Task: estimate the GGA-PBEsol result for AlCuPtRh (No. 47).
Answer: bulk modulus K 219 GPa

Task: estimate the r²SCAN result for WHf2N (No. 71).
Answer: lowest zone-centre optic mode frequency (negative when imaginary) 117.0 cm-1

Task: estimate the GGA-PBEsol result for ordered Zr0.25Ti0.75Cu (No. 99).
Answer: volume per atom 14.6 Å3/atom

Q: What does GGA-PBEsol give for NiBa (No. 194)?
A: The lowest zone-centre optic mode frequency (negative when imaginary) is 41.24 cm-1.

Task: estimate the r²SCAN+D3(BJ) result for alpha-SeO2 ((001) biaxial strain, ε = -3%).
Answer: volume per atom 13.8 Å3/atom
Experiment gives unstrained SeO2 (P42/mbc) a volume of 14.75 Å³/atom (286 K, diffraction).

Task: estimate the HISS+SOC result for HgLi2SiS2Se2 (No. 42).
Answer: theoretical bandgap 2.79 eV

Q: What does PET-OMat-S (machine-learned potential) give for ordered MgSi0.5Ge0.5Sb2 (No. 82)?
A: The lowest zone-centre optic mode frequency (negative when imaginary) is 42.53 cm-1.

Task: estimate the GGA-PBEsol result for GdKTe2 (No. 166).
Answer: lattice constant a 4.462 angstrom, cell parameter along the c axis 24.27 angstrom, ρ 5.376 g cm⁻³, avg. NN distance rNN 3.188 angstrom, min. Te–1NN distance 3.092 angstrom and maximum distance from Te to its first-shell neighbors 3.477 angstrom
When it is measured, a = 4.497, c = 24.433 Å (diffraction).

Q: What does LDA give for CuTa3 (No. 65)?
A: The lowest zone-centre optic mode frequency (negative when imaginary) is 66.10 cm-1.

Q: What does HSE give for 10H-SiC (No. 156) ((10-10)-plane biaxial strain: +1%, cell clamped out of plane)?
A: The theoretical bandgap is 2.79 eV.
In experiments on unstrained SiC (3C), the band gap is 2.3 eV (indirect; same value listed for 0 K and room temperature).

Q: What does HSE give for Sn2HfSiO8 (No. 119)?
A: The theoretical lowest direct band-gap energy E_dir is 4.208 eV.

Q: What does rVV10 give for MnS2 (No. 166) ((0001) biaxial strain, ε = +3.6%)?
A: The volume per atom is 20.7 Å3/atom.
As measured, unstrained MnS2 (Pa-3) has a volume of 18.76 Å³/atom (diffraction).

Q: What does r²SCAN give for Bi2SnGa4Se (No. 121) (using the Ga4SnSb2Se cell parameters)?
A: The avg. NN distance rNN is 2.589 angstrom and the Bi-site bond length averaged over the 4 nearest neighbours is 2.675 angstrom.

Q: What does LDA give for ZnNi6W (No. 123) ((001) biaxial strain, ε = +2%)?
A: The volume per atom is 11.1 Å3/atom.

Q: What does SevenNet-0 (machine-learned potential) give for Sc2AsBi (No. 194) (under an applied pressure of 1.5 GPa)?
A: The lowest zone-centre optic mode frequency (negative when imaginary) is 49.20 cm-1.

Q: What does r²SCAN give for Zn3La2Ba (No. 123)?
A: The ρ is 5.920 g cm⁻³, the avg. NN distance rNN is 3.277 angstrom, the lattice constant a is 3.846 angstrom, the cell parameter along the c axis is 11.59 angstrom and the Ba-site bond length averaged over the 8 nearest neighbours is 3.545 angstrom.